{"compound": "Lu2Fe17", "space_group": "R-3m, no. 166", "method": "HSE", "computed energy band gap [eV]": 0.0}
{"compound": "ordered SnSe0.25S0.75", "space_group": "Cm, no. 8", "system": "Cm ordering, 40% unlike pairs", "observed": "SnSe0.25S0.75 (alloy, orthorhombic, Pnma): smallest direct gap = 1.2 eV (film, UV-Vis transmission)", "method": "rev-vdW-DF2", "computed energy band gap [eV]": 0.3}
{"compound": "UAs2", "space_group": "Pnma", "system": "+3.6% biaxial strain in the (100) plane", "observed": "unstrained UAs2 (P4/nmm): band gap = 0 eV (a metal, no gap)", "method": "GGA-PBEsol", "computed energy band gap [eV]": 0.0}
{"compound": "CuInSn", "space_group": "F-43m, no. 216", "system": "ε_[100] = +2%, uniaxial", "method": "LAK", "computed energy band gap [eV]": 0.0}
{"compound": "Ru7In3", "space_group": "C2/m", "method": "HSE12s", "computed energy band gap [eV]": 0.0}
{"compound": "Al4SeS3", "space_group": "P1", "system": "on the lattice of Ga4SeS3", "method": "HSE06+D3(BJ)", "computed energy band gap [eV]": 1.9}
{"compound": "SrPbSSe", "space_group": "R3m", "method": "HSE", "computed energy band gap [eV]": 2.3}
{"compound": "Rb2AgBr7", "space_group": "I4/mmm, no. 139", "method": "M06-SX", "computed energy band gap [eV]": 1.6}
{"compound": "Hf3Pd2Ni2P4", "space_group": "Pm, no. 6", "method": "HSE", "computed energy band gap [eV]": 0.0}
{"compound": "ordered Sr2AsCl0.5Br0.5", "space_group": "P2/m, no. 10", "system": "P2/m ordering, 46% unlike pairs", "method": "HSEsol", "computed energy band gap [eV]": 1.9}
{"compound": "C2H6N10O2", "space_group": "P-1", "method": "DD-r2SCANH", "computed energy band gap [eV]": 6.4}
{"compound": "Fe2CoNiGe8", "space_group": "Immm, no. 71", "system": "(010)-plane biaxial strain: +1.6%, cell clamped out of plane", "method": "GGA-PBEsol", "computed energy band gap [eV]": 0.0}
{"compound": "V3Ta5", "space_group": "P4/mmm, no. 123", "method": "HSE", "computed energy band gap [eV]": 0.0}
{"compound": "RbLiMoO4", "space_group": "P31c, no. 159", "system": "at the lattice parameters of RbLiCrO4", "method": "RS-DDH", "computed energy band gap [eV]": 7.9}
{"compound": "Mg2Zr4CN", "space_group": "P-3m1, no. 164", "method": "HSE", "computed energy band gap [eV]": 0.0}
{"compound": "ScPdSn", "space_group": "P-62m, no. 189", "method": "GGA-PBEsol", "computed energy band gap [eV]": 0.0}
{"compound": "CoPt2In3", "space_group": "P-3m1, no. 164", "method": "MS1", "computed energy band gap [eV]": 0.0}
{"compound": "Zr3Mo2C2N3", "space_group": "R3m, no. 160", "system": "P = 5 GPa", "method": "HSE", "computed energy band gap [eV]": 0.0}
{"compound": "CoCu6Al7", "space_group": "P2/m, no. 10", "system": "ε_biax = -0.75% in the (001) plane", "method": "HSE", "computed energy band gap [eV]": 0.0}
{"compound": "ordered Ta0.5Nb0.5MnNi2", "space_group": "P4/mmm, no. 123", "method": "optB86b-vdW", "computed energy band gap [eV]": 0.0}
{"compound": "BaLuAgS3", "space_group": "Cmcm, no. 63", "method": "HSE", "computed energy band gap [eV]": 2.5}
{"compound": "Cu2MnSiSSe3", "space_group": "Cm, no. 8", "method": "HSE", "computed energy band gap [eV]": 2.0}
{"compound": "C6H11NO2", "space_group": "Pna21, no. 33", "system": "P = 6 GPa", "method": "HSE06+D3", "computed energy band gap [eV]": 6.4}
{"compound": "Mn3HgS2Se2", "space_group": "R3m, no. 160", "method": "HSE", "computed energy band gap [eV]": 0.9}
{"compound": "TiZnAl", "space_group": "P63/mmc, no. 194", "system": "uniaxial ε_[1-100] = +2%, ε⊥ = 0", "method": "HSE", "computed energy band gap [eV]": 0.0}
{"compound": "CoRhNi10", "space_group": "I4/mmm, no. 139", "system": "shear strain of +0.75% between the [001] and [110] directions", "method": "GGA-PBEsol", "computed energy band gap [eV]": 0.0}
{"compound": "C28H16S2", "space_group": "P21/c, no. 14", "system": "P = 6 GPa", "method": "optB88-vdW", "computed energy band gap [eV]": 1.3}
{"compound": "Mg5Ag6In", "space_group": "Immm, no. 71", "method": "WC", "computed energy band gap [eV]": 0.0}
{"compound": "cubic AlSb", "observed": "band gap = 1.65 eV (zincblende)", "method": "SCAN", "computed energy band gap [eV]": 1.4}
{"compound": "Rb2AgF5", "space_group": "P4/mmm, no. 123", "system": "ε_[100] = -1.5%, uniaxial", "method": "HSE", "remark": "doubtful", "computed energy band gap [eV]": 0.5}
{"compound": "Mg2Pt2ZnIn", "space_group": "P-4m2, no. 115", "system": "P = 2 GPa", "method": "r²SCAN", "computed energy band gap [eV]": 0.0}
{"compound": "Na2ScAsSe2S2", "space_group": "P2/m, no. 10", "method": "CAM-B3LYP", "computed energy band gap [eV]": 4.2}